Computed values

| compound | symmetry | case | functional | remark | result | observed |
|---|---|---|---|---|---|---|
| V5C2 | C2/c | (30-1) surface | r²SCAN | - | work function 4.06 eV | - |
| S₈O | Pca2₁ | - | HSE06 | - | calculated band gap 3.24 eV | - |
| ZrTi₂Al | Amm2 | oxygen in an interstitial position | r²SCAN | - | binding energy of one added O atom 5.76 eV; volume that one added O atom takes up 3.3 Å³; change of the cell's net moment with one O atom added 0.23 μB | - |
| MnSn2I6 | P-31m | (0001) surface | the study of adsorption in HSE06+D4 (starting from r2SCAN's structures) | - | adsorption energy of CO by HSE06+D4 -0.09 eV | - |
| half-Heusler ZrIrSb | - | - | HSE06 | - | calculated least direct gap 2.45 eV; calculated band gap with spin-orbit coupling 1.91 eV | smallest direct gap = 1.9 eV (powder, diffuse reflectance), optical gap = 1.9 eV (diffuse reflectance) |
| zircon-type ScPO₄ | - | beryllium in an interstitial position | the study of a defect (r2SCAN, against HSE06's band edges) | - | defect's formation energy in mid-gap, under the growth that favours it 1.60 eV; interstitial's formation energy in mid-gap, from its element -0.62 eV | - |
| BeGeAsP | Cc | ruthenium incorporated on the germanium sublattice | the study of a defect (r2SCAN, against HSE06's band edges) | - | defect's formation energy in mid-gap, under the growth that favours it 1.80 eV | - |
| Cu₁₆Mo₇O₃₂Te | I222 | - | r2SCANh | - | volume 14.6 Å³/atom | - |
| SrLa2Cu6 | P6/mmm | - | r²SCAN | - | surface energy of the lowest termination of the easiest face 0.67 J/m²; work function of the lowest termination of the easiest face 2.45 eV | - |
| Cs16Ag8LaSc7Br48 | Fm-3m | - | r²SCAN | - | electron mass in the lightest direction 14.61 mₑ; electron mass in the heaviest direction 14.61 mₑ; electrons' distance to the next band at their edge 0.00 eV; electrons' least distance to the next band, among the states near their edge 0.00 eV; distance from the electrons' edge to the other spin's 0.00 eV; hole mass in the lightest direction 0.94 mₑ | - |
| Tb₅NiPb₃ | P6₃/mcm | - | r²SCAN | - | bulk modulus 63 GPa | - |
| Ca₂Pd₂Si | C2/c | - | r2SCAN+rVV10 | - | volume 20.5 Å³/atom | - |
| Zr₃₂SiTe₃₁ | Cm | - | r²SCAN | - | net magnetic moment 0.00 μB/atom | - |
| K₂BaSnTe₄ | I4̄2m | - | HSE06 | - | calculated least direct gap 1.57 eV | - |
| Fe₂(C₂H₁₀N₂)(SO₄)₂F₂·2H₂O | P1̄ | - | r2SCAN+rVV10 | - | shear modulus 19 GPa; Young's modulus 49 GPa | - |
| Mg₂HgTe₃ | Cc | (010) slab | the study of adsorption in HSE06 (starting from r2SCAN+rVV10's structures) | - | adsorption energy of O by HSE06 0.96 eV; adsorption energy of S by HSE06 0.32 eV; adsorption energy of O less that of S by HSE06 0.63 eV | - |
| YW₁₅Rh₄₈ | Fmm2 | - | r²SCAN | - | formation energy -0.30 eV/atom | - |
| ZrIrSi | Pnma | - | r2SCAN+rVV10 | - | volume 15.9 Å³/atom | - |
| In₃₁MoO₃₂ | I4mm | - | r²SCAN | the magnetic order is undecided | largest atomic moment 1.52 μB; magnetisation 0.03 T; lead of parallel spins over the best other order 0.0 meV per magnetic atom | - |
| Mg8CoPd40Sb7 | I4/mmm | - | r²SCAN | - | formation energy -0.45 eV/atom | - |
| Ni2AuAl | P4/mmm | (110) surface, no spin | r²SCAN | - | work function 4.91 eV | - |
| Ba₂TiS₄ | P2₁/c | spin-restricted | r2SCAN+rVV10 | - | formation energy -2.13 eV/atom | - |
| β-HfNCl | - | - | r2SCAN+rVV10 | - | calculated least direct gap 2.87 eV | smallest direct gap = 4.0 eV (powder, optical spectroscopy) |
| HfZrN | Pmn21 | (102) surface | r²SCAN | - | surface energy 2.44 J/m2 | - |